r2SCAN gives K2TaNbO6 [Cm] a minimum first-shell coordination distance d_min of O of 1.887 Å and a distance from oxygen to the furthest atom in its first coordination sphere of 2.130 Å. PBEsol predicts that Ti2Mg2SrO7 [No. 1] (67% unlike-species pairs, Cm ordering) (remark: doubtful: it relaxed to a cell whose proportions differ from the given one's by over 8%) has an energy relative to the ordered Imm2 structure of 119.3 meV atom⁻¹. WC predicts that zirconia [No. 137] (+0.75% shear deformation between [001] and [110]) (remark: doubtful) has an orientationally averaged effective hole mass (harmonic average) of 1.590 m_0. MACE-MPA-0 (machine-learned potential) gives In2ScS4 [No. 74] (+1.5% shear deformation between [100] and [001]) an E_strained − E_unstrained of 0.311 meV atom⁻¹ and a tangential stress of 0.280 GPa. When unstrained SnO (P4/nmm) is measured, the smallest direct gap is 2.5 eV. HISS gives alpha-tin monoxide (+3.6% shear deformation between [001] and [110]) a calculated minimum vertical band gap of 2.942 eV. WC predicts that MnMgRb2F6 [No. 225] (ferromagnetic order) has a maximum atom-resolved spin moment of 4.450 μB. AM05 gives Ag2MgGeTe4 [No. 121] a calculated electronic band gap of 0.00 eV. r2SCAN predicts that Fe2Si8As3P5 [No. 1] (58% unlike-species pairs, P1 ordering) has a heat of formation of -0.19 eV per atom. WC gives Na4RbCsAs2 [No. 25] a heat of formation of -0.45 eV per atom. LDA gives Pb6SSe4Te [No. 156] (remark: doubtful) an orientationally averaged effective hole mass (harmonic average) of 0.128 m_0. rSCAN gives LaBa2SbO6 [No. 148] ((0001)-plane biaxial strain: -1%) an orientationally averaged effective hole mass (harmonic average) of 7.600 m_0, an E_strained − E_unstrained of 2.315 meV atom⁻¹ and a mean in-plane stress σ∥ (positive = tensile) of -2.125 GPa. rVV10 predicts that CH3Cl [No. 36] (at 4.5 gigapascals) has a volume of 9.2 Å3/atom. As measured, TlPbI3 (Cmcm) has a volume of 40.81 Å³/atom (diffraction). PBEsol predicts that thallium lead iodide [No. 62] has a volume of 38.7 Å3/atom. r²SCAN+SOC gives MoBaSe3 [No. 194] a net spin moment of 0.30 Bohr magnetons per atom. r²SCAN+D3(BJ) predicts that Te2PtS6 [No. 12] (+1.5% uniaxial strain parallel to [010]) has an E_strained − E_unstrained of 1.752 meV atom⁻¹ and an applied uniaxial stress (σ > 0 for tension) of 1.586 GPa. HISS predicts that FePt3 [P4/mmm] has a calculated electronic band gap of 0.00 eV. r2SCAN predicts that Ag8Hf [No. 139] has a lowest zone-centre optic mode frequency (negative when imaginary) of 77.62 1/cm. PBEsol predicts that AlZr3C [No. 221] has a bulk elastic modulus of 146 GPa. PBEsol gives V3Mn5 [No. 65] a volume of 11.3 Å3/atom. PBEsol predicts that Ga5Ru2Ba [No. 71] has a density of states within about 0.2 eV of the Fermi energy of 0.601 states/eV per atom, a Voigt–Reuss–Hill shear modulus of 28.98 GPa, a Young's modulus (Voigt–Reuss–Hill average) of 74.08 GPa, a νH of 0.278, a polycrystalline P-wave velocity of 3.552 km s⁻¹ and a shear sound speed (polycrystalline) of 1.970 km s⁻¹. vdW-DF3-opt2 predicts that InB2N3 [P63/m] has a calculated minimum vertical band gap of 2.000 eV. r2SCAN gives Fe7InN2 [Fm-3m] (remark: doubtful: it includes the strain energy of another functional's geometry) a heat of formation of 0.03 eV per atom. rVV10 predicts that Cu3Ir [No. 12] has a density of states within about 0.2 eV of the Fermi energy of 0.684 states/eV per atom and a mean Fermi velocity ⟨vF⟩ of 3.750 10⁵ m/s. evGW0@r²SCAN gives Pt4K2SeS5 [No. 8] (at the lattice parameters of Rb2Pt4SeS5) a calculated electronic band gap of 2.28 eV.